DFT results

[PBEsol] chromium trichloride (CrCl3), 2D form, biaxial strain ε∥ = +1.5%: E_vac − E_CBM = 4.8 eV
[PBE] RbO3Cl (space group #160), +1.6% uniaxial deformation along [1-100]: strain-induced change in total energy = 0.314 meV/atom, uniaxial stress (tension positive) = 0.301 GPa
[SevenNet-l3i5 (machine-learned potential)] AgCrZrS4 (space group #10): E_f = -0.9 eV/atom
[LDA] PbSiBiSb (space group #160): E_f = 0.2 eV/atom
[SevenNet-0 (machine-learned potential)] Cd3Ga2SiO8 (space group #8) (remark: without LO-TO splitting): ω_max(Γ) = 738 1/cm
[RPBE] Cd4Zn2S3Se3 (space group #156), ε_biax = +1.5% in the (0001) plane: calculated band gap = 0.8 eV
[PBEsol] Cd2HgTe3 (space group #119), ε_biax = -2.4% in the (001) plane: min. optical phonon freq. at Γ (imag. as negative) = 23.31 1/cm
[PBEsol] NiAs-type nickel(II) selenide, under an applied pressure of 7.5 GPa: mean atomic volume = 14 A^3/atom [experiment: NiSe (P63/mmc) at ambient pressure: volume = 15.55 Å³/atom (diffraction)]
[PBEsol] Mn3IrN (space group #115) (remark: doubtful: it includes the strain energy of another functional's geometry): E_f = -0.3 eV/atom
[MACE-MPA-0 (machine-learned potential)] Pd5Ge2 (space group #166): elastic constant C11 = 169.2 GPa, elastic constant C12 = 184.8 GPa, elastic constant C13 = 107.3 GPa, elastic constant C33 = 113.0 GPa, elastic constant C44 = 30.05 GPa
[GW (G₀W₀@PBE)] NaAgNb2O6 (space group R3): calculated direct band gap = 3.576 eV
[PBEsol] ordered Sn0.25Ge0.125Si0.625 (space group #160), ε_biax = +2% in the (100) plane: mean atomic volume = 24 A^3/atom
[MACE-MPA-0 (machine-learned potential)] HfTa2CN2 (space group P-3m1) (remark: without LO-TO splitting): ω_max(Γ) = 592 1/cm
[SevenNet-0 (machine-learned potential)] HfSi3C4 (space group P3m1): E_f = -0.2 eV/atom
[optB88-vdW] Hf2S3Se (space group P3m1): directional harmonic mean hole mass ⟨1/mh*⟩⁻¹ = 0.299 m₀
[PET-OMat-S (machine-learned potential)] GeSc2Se2Te2 (space group I-4m2), +2% biaxial strain in the (001) plane: mean atomic volume = 27 A^3/atom
[SevenNet-0 (machine-learned potential)] Co2Pd3Ni3Ge8 (space group #6): polycrystalline shear modulus in the Voigt-Reuss-Hill approximation = 26.43 GPa, polycrystalline Young's modulus (Hill) = 74.28 GPa, Poisson's ratio νH in the Hill approximation = 0.405, longitudinal sound speed in the polycrystalline material = 4.413 km/s, speed of sound (shear waves, polycrystal) = 1.762 km/s, Debye temperature from elastic wave velocities = 243.4 K
[r2SCAN] ordered In0.2Ga0.4Al0.4As (space group #8), ε_biax = +1% in the (001) plane: longest Ga–neighbour distance in the first coordination sphere = 2.487 Å, strain perpendicular to the (001) plane = -0.755 %
[LDA] gold (Au) (space group #225), ε_biax = -0.8% in the (001) plane: mean atomic volume = 17 A^3/atom [experiment: unstrained Au (Fm-3m): volume = 16.96 Å³/atom (diffraction)]
[rigid-ion Morse (force field)] TiSi2O6 (space group #21), ordered C222 structure with 33% unlike-atom pairs: mean atomic volume = 15 A^3/atom
[AM05] MoRuN (space group I-4m2): DOS near EF (about ±0.2 eV) = 0.814 states/eV per atom
[optB88-vdW] ordered Sn0.5Ge0.5O (space group #36), under an applied pressure of 4.5 GPa: CBM effective mass = 0.28 m₀
[rev-vdW-DF2] Sn4PtTe10 (space group #164): mean atomic volume = 30 A^3/atom
[TPSS] SrAl2HfO6 (space group #155) (remark: doubtful): directional harmonic mean hole mass ⟨1/mh*⟩⁻¹ = 1.918 m₀